Computed values

r2SCAN+U gives turquoise (CuAl₆(PO₄)₄(OH)₈·4H₂O) a site moments (Cu) of 0.72 μB.
DFT (r2SCAN) predicts that hexagonal LaMnNi₄ (space group P6̄m2) has a site moments (La) of -0.09 μB and a site moments (Mn) of 3.57 μB. In experiments on LaMnNi4 (alloy, P6/mmm), the ordered moment is 3.25 μB (for Mn, 30 K, neutron powder diffraction).